Computed values

* zinc-blende SiGe (space group F-43m): WC V/N 21.4 Å³/atom
* cubic boron antimonide: CHGNet 0.3.0 (machine-learned potential) V/N 18.4 Å³/atom
* silicon(IV) oxide (space group Fddd), (001) in-plane biaxial strain of -0.5%: BKS (force field) V/N 13.7 Å³/atom [experimental value: unstrained SiO2 (P3221): volume 12.56 Å³/atom (298 K, diffraction)]
* cubic perovskite lead metastannate, Pmmm initial structure: PBEsol V/N 13.5 Å³/atom [experimental value: PbSnO3 (Fd-3m): volume 15.39 Å³/atom (diffraction)]
* CdSnBr₆ (space group R3): PET-OMAD-S+D3(BJ) (machine-learned potential) V/N 28.6 Å³/atom
* 4H-carborundum (space group P6₃mc), (0001) in-plane biaxial strain of +3.6%: PET-OMAD-S (machine-learned potential) V/N 11.0 Å³/atom [experimental value: unstrained SiC (R3m): volume 10.34 Å³/atom (diffraction)]
* CaEuAl8 (space group Cmmm): PBE V/N 21.2 Å³/atom
* VWN₂ (space group Imm2), +2.4% axial strain in the [001] direction: PBE V/N 9.7 Å³/atom
* Nb₂S₂SeTe (space group P3m1), P3m1 ordered phase, 23% dissimilar pairs: PBE+D3(BJ) V/N 20.7 Å³/atom
* Cr6Cu2CN (space group Fm-3m), +3.6% biaxial strain in the (111) plane: r2SCAN V/N 11.1 Å³/atom
* Hg₂ZnSTe₂ (space group P3m1): r2SCAN+D3(BJ) V/N 29.4 Å³/atom
* ScLuTi₂O₆ (space group P3̄m1), (101̄0) in-plane biaxial strain of +2.4%: PBE V/N 12.4 Å³/atom